crystal; symmetry; system; measured; theory; remark; volume [Å³/atom]
Al₂SeS; #31; at a pressure of 2 GPa; -; DFT-PBE; -; 23.9
Si₂CGe; #31; -0.75% (001) biaxial strain; -; DFT-PBEsol; -; 14.5
ZrSi₅C₆; #157; -; -; GFN1-xTB (tight binding); -; 12.0
aluminum tantalate; #115; at a pressure of 4.5 GPa; AlTaO4 (C2/m) at ambient pressure: volume = 11.73 Å³/atom (diffraction); DFT-PBE; -; 9.7
PbCaZr₂O₆; #123; -; -; DFT-PBEsol; -; 14.0
BiNbTe₄; #74; +1% (010) biaxial strain; -; DFT-PBEsol; -; 32.7
Ga₇AlSb₈; #25; -2.4% (001) biaxial strain; -; PET-MAD-S 1.6 (machine-learned potential); -; 28.3
ZrTi₃N₄; #12; under uniaxial strain of +0.75% in the [001] direction; -; PET-MAD-S 1.6 (machine-learned potential); -; 10.3
zinc-blende SnGe; -; -; -; PET-OMat-S (machine-learned potential); -; 30.0
face-centered cubic palladium; -; at a pressure of 6 GPa; Pd (Fm-3m) at ambient pressure: volume = 14.75 Å³/atom (diffraction); GFN1-xTB (tight binding); -; 15.2
Ga₂PSb; #160; -1% (0001) biaxial strain; -; DFT-PBEsol; -; 23.8
In₂AsAlN₄; #6; -; -; TPSS; doubtful: this method may have relaxed the cell to another structure than the given one; 14.1